According to r2SCAN, monoclinic CaZrGeO5 (space group C2/c) ((001) in-plane biaxial strain of +1.6%) has a d_max from Ge to its first coordination shell of 1.765 Å and a strain component in the direction normal to (001) of -1.208 %.
According to r2SCAN, Rb2Te5 (space group C2/m) has a ⟨dNN⟩ (Rb site, 10-fold coordination) of 3.912 Å.
According to LDA, CuAgAl2Se4 (space group I-4) has an average volume per atom of 22.0 Å³/atom.
At the rVV10 level, orthorhombic Ta2Ni (space group Fmmm) shows a calculated band-gap energy of 0.00 eV. Measurements on Ta2Ni (C16, I4/mcm) find a band gap of 0 eV (a metal, no gap).
According to SOGGA, tetragonal KLiZnTe2 (space group I-4m2) has an E_form of -0.78 eV/atom.
According to mTASK, rhombohedral Ga3BP4 (space group R3m) has a CBM effective mass of 0.23 m_e.
At the LDA level, rock salt zinc oxide shows an average volume per atom of 9.3 Å³/atom. As measured, ZnO (P63mc) has a volume of 11.90 Å³/atom (293 K, diffraction).
According to r2SCAN, tetragonal ordered BeSe0.25S0.75 (space group I4mm) has a calculated band-gap energy of 3.73 eV.
At the optB86b-vdW level, orthorhombic AgCNS (space group Pnnm) ((001) in-plane biaxial strain of +0.75%) shows a calculated direct band gap of 2.096 eV.
According to TM, Zr3WSi2 (space group Fmm2) has a density of states N(E) averaged over approximately EF ± 0.2 eV of 0.595 states/eV per atom.
According to r2SCAN, rhombohedral Al7As5Sb2 (space group R3m) (pressurized to 6 GPa) has a calculated band-gap energy of 0.55 eV.
At the PET-MAD-S 1.6+D3(BJ) (machine-learned potential) level, tetragonal Ba2HFCl2 (space group P-4m2) shows an elastic constant C44 of 18.02 GPa, a Poisson's ratio νH in the Hill approximation of 0.297, a longitudinal sound velocity vl (polycrystalline) of 3.925 km/s, a shear sound speed (polycrystalline) of 2.107 km/s and a Debye temperature from elastic wave velocities of 246.3 K.
At the PBEsol level, rhombohedral MgHg3S2Te2 (space group R3m) shows an elastic constant C44 of 9.91 GPa, a Poisson's ratio νH in the Hill approximation of 0.373, a longitudinal sound velocity vl (polycrystalline) of 3.075 km/s, a shear sound speed (polycrystalline) of 1.383 km/s and a Debye temperature from elastic wave velocities of 150.4 K.
At the SCAN+rVV10 level, monoclinic In2AlGaPAs3 (space group Cm) shows a calculated direct band gap of 0.885 eV.
At the PET-OMAD-S (machine-learned potential) level, tetragonal BeCdSe2 (space group I-42d) shows a K0 of 62 GPa.
At the HISS+SOC level, rhombohedral ordered GaP0.5Sb0.5 (space group R3m) shows a calculated band-gap energy of 0.37 eV.
At the r2SCAN0 level, tetragonal Zn3SSe2 (space group I-4m2) shows a calculated band-gap energy of 3.63 eV.
At the HSE03 level, orthorhombic V6Mo3ZnRu2 (space group Immm) shows an average volume per atom of 13.7 Å³/atom.
At the PBEsol+D3 level, monoclinic Na4H2O2BrCl (space group Pm) shows an alloy formation enthalpy from the P21/m parent compounds Na2HOCl and Na2HOBr of 3.030 meV per atom.
At the G0W0+BSE level, orthorhombic ZnSiO3 (zinc metasilicate) (space group Amm2) (constrained to the ZnGeO3 lattice) shows a binding energy of the first direct exciton of 0.809 eV and a 589 nm refractive index with excitonic contributions included of 1.634. In experiments on unstrained ZnSiO3 (amorphous), the refractive index is 1.65 (at 589 nm).
At the r2SCAN level, MAX-phase Ti2AlN (uniaxially strained by -1% along [1-100]) shows a lowest optical-branch frequency at the BZ center (negative for an imaginary mode) of 108.4 cm^-1.
At the MS0 level, cubic Ti3Rh (space group Fm-3m) (remark: not the ground state) shows an E_form of -0.48 eV/atom.
According to r2SCAN, monoclinic Sn5GeSi3C3 (space group Cm) ((010) in-plane biaxial strain of +1%) has a calculated band-gap energy of 0.00 eV.
According to PET-OMat-S (machine-learned potential), In2CoNiSb2 (space group R3m) (-0.5% biaxial strain in the (10-10) plane) (remark: without LO-TO splitting) has a highest optical phonon frequency at Γ of 191 cm^-1.